First-principles data

PBEsol run on GeSiO4 [C2221], (110) surface, 14.9 Å film finished: theoretical E_gap = 4.2 eV
PBE+D3(BJ) run on monoclinic Bi₃SbSe₃Te₃ [No. 8], 2D sheet, 2-layer-thick film finished: directionally averaged hole effective mass (harmonic mean) = 0.242 m_e
PBEsol run on monoclinic Ga₂AsSb [No. 8] finished: V/N = 26 Å^3/atom
PET-OMAD-S (machine-learned potential) run on monoclinic Mo₅W₂ [No. 12] finished: G_H = 100.2 GPa, Hill-averaged Young's modulus = 267.6 GPa
r2SCAN+D3(BJ) run on monoclinic TaHfSe₃Te [No. 6], Y dopant on a Hf site (Y_{Hf}) (next to 6 Se), 12.5% Y doping (remark: doubtful: the cells may differ in a second way, such as a distortion that only some of them made, so their differences needn't come from the stated change) finished: lattice constant a = 6.416 Å, b-axis lattice constant = 3.668 Å, unit-cell parameter c = 12.78 Å, volume change per atom = 1.799 %
PBE run on OsSbSe [P21/c], (010) surface, 6.3 Å film finished: theoretical E_g (direct) = 0.348 eV
PBEsol run on orthorhombic NiPtSi₂ (110) [No. 26], 8.8 Å thick layer finished: theoretical E_gap = 0.0 eV
HSE06@PBE run on orthorhombic AlLaO₃ [No. 63] finished: theoretical widest DOS gap near the Fermi level E_F = 6.192 eV, theoretical electronic gap between occupied and empty levels = 6.192 eV; vs expt.: AlLaO3 (perovskite, R-3c): band gap 5.6 eV
r2SCAN run on TiW [Cmmm] finished: N(E) within ~0.2 eV of E_F = 1.275 states/eV per atom, Fermi-surface average of v_F = 4.323 10⁵ m/s
SevenNet-0 (machine-learned potential) run on tetragonal Th₃Si₂ [No. 127] finished: V/N = 26 Å^3/atom; vs expt.: volume 25.50 Å³/atom (diffraction)
PBE run on rhombohedral Ag₃NiAl₄ [No. 166] finished: theoretical E_gap = 0.0 eV
LDA run on TiMo3C2N2 [P-3m1], (11-20) surface, 4.3 Å film finished: mean distance to the closest neighbouring atom = 2.028 Å, film thickness measured between the outermost atomic centers = 2.712 Å, minimum nearest-neighbour distance = 1.980 Å
PET-MAD-S 1.6 (machine-learned potential) run on matlockite-type PbFBr (100), 4.1 Å thick layer finished: surface formation energy = 0.2 J m⁻²
PBE+D3(BJ) run on 3R-In₂ZnS₄, neutral S vacancy (V_{S}) (next to 3 In), 28-site supercell finished: theoretical electronic gap between occupied and empty levels = 0.000 eV
PBEsol run on orthorhombic Sn₈AuPd (010) [No. 21], 17.4 Å thick layer (remark: doubtful) finished: N(E) within ~0.2 eV of E_F = 0.451 states/eV per atom
PET-OMat-S+D3(BJ) (machine-learned potential) run on rhombohedral Sb₂Se₂Te [No. 166] finished: ΔH_f = -0.2 eV atom⁻¹